Computed values

| Crystal | Space group | Case | Theory | Remark | Formation energy per atom [eV atom⁻¹] | experiment |
|---|---|---|---|---|---|---|
| As3Ga2AlN6 | Cm | - | SevenNet-l3i5+D3(BJ) (machine-learned potential) | - | -0.2 | - |
| ZnSiN2 | R3m | - | PBE+D3(BJ) | - | -0.6 | - |
| Pt$_3$Au$_2$CuSn$_6$ | P$\bar{3}$m1, no. 164 | - | PBE | - | -0.3 | - |
| CaNi2GaSi | I4mm | - | PBE | - | -0.5 | - |
| Nb2S2SeTe | P3m1 | P3m1 order with 27% unlike pairs | PBEsol | doubtful: it includes the strain energy of another functional's geometry | -0.9 | - |
| Fe$_5$Ni | P$\bar{3}$m1, no. 164 | - | PBEsol | doubtful: it includes the strain energy of another functional's geometry | 0.1 | - |
| PbSrSn$_2$O$_6$ | Fm$\bar{3}$m, no. 225 | - | PW91 | - | -1.9 | - |
| InAlAsSb | R3m, no. 160 | - | PBEsol | - | -0.1 | - |
| PtCu$_3$As$_2$ | P$\bar{4}$m2, no. 115 | - | LDA | - | 0.0 | - |
| GaTaO$_4$ (gallium tantalate) | P1, no. 1 | - | LDA | - | -2.6 | - |
| WCr$_3$Al$_2$C$_2$ | P3m1, no. 156 | - | PET-OMat-S (machine-learned potential) | - | -0.2 | - |
| MoC (molybdenum monocarbide) | P6$_3$/mmc, no. 194 | - | rev-vdW-DF2 | doubtful: it includes the strain energy of another functional's geometry | -0.1 | MoC (phase not stated): formation enthalpy = -0.0434 eV/atom (298 K) |
| AuCu3-type YSn$_3$ | Pm$\bar{3}$m, no. 221 | - | PBEsol | - | -0.5 | formation enthalpy = -209.2 kJ/mol (calorimetry) |
| CsRbPb$_2$Cl$_6$ | P4/mmm, no. 123 | - | PET-OMat-S+D3(BJ) (machine-learned potential) | - | -1.7 | - |
| PdFePt$_3$Ni$_3$ | P$\bar{4}$m2, no. 115 | - | PBE | - | -0.1 | - |
| Sr$_6$SiGeO$_2$ | Pmma, no. 51 | Pmma ordering, 33% unlike pairs | PBE+D3 | doubtful: it includes the strain energy of another functional's geometry | -1.4 | - |
| Ru2Si | P63/mmc | - | PBE | doubtful: it includes the strain energy of another functional's geometry | -0.1 | - |
| CoCuSi$_2$As$_2$ | R3m, no. 160 | - | PBEsol | - | 0.0 | - |
| Ag$_3$Cu$_3$Sn$_2$ | Pm, no. 6 | - | PW91 | doubtful: it includes the strain energy of another functional's geometry | 0.0 | - |
| α-germanium telluride | R3m, no. 160 | - | PBE | - | -0.1 | formation enthalpy = -0.174 eV/atom |
| NbSnS$_3$Se | P3m1, no. 156 | - | LDA | - | -0.9 | - |
| Ge$_2$Bi$_2$Te$_5$ | Cm, no. 8 | - | SevenNet-l3i5 (machine-learned potential) | - | -0.1 | Ge2Bi2Te5 (P-3m1): formation enthalpy = -210 kJ/mol (powder, 298 K, EMF of concentration cells) |
| Hg$_2$GaAlO$_4$ | P$\bar{3}$m1, no. 164 | - | MACE-MPA-0 (machine-learned potential) | - | -1.6 | - |
| C49 hafnium disilicide | - | - | r²SCAN+SOC | doubtful: it includes the strain energy of another functional's geometry | -0.6 | - |
| OsPBi | Pmn2$_1$, no. 31 | - | BLYP | doubtful: it includes the strain energy of another functional's geometry | 0.1 | - |
| Nb$_3$AlC$_2$ | P6$_3$/mmc, no. 194 | - | PET-OMat-S (machine-learned potential) | - | -0.5 | - |
| GaScO3 | P3m1 | - | MACE-MPA-0+D3(BJ) (machine-learned potential) | - | -2.8 | - |
| Ni$_4$SeTe$_3$ | P$\bar{3}$m1, no. 164 | P$\bar{3}$m1 ordering, 50% unlike pairs | MACE-MPA-0 (machine-learned potential) | - | -0.2 | - |
| Mg$_5$ZnS$_6$ | Cmmm, no. 65 | - | r²SCAN | doubtful: it includes the strain energy of another functional's geometry | -1.5 | - |
| TaN (tantalum nitride) | P6$_3$/mmc, no. 194 | - | PET-OMat-S (machine-learned potential) | - | -1.1 | TaN (hexagonal): formation enthalpy = -251 kJ/mol (298 K) |
| Sn2Pb5Si | R3m | - | PBE | - | 0.3 | - |
| MnB$_3$C | P2$_1$/c, no. 14 | - | PBE | - | 0.1 | - |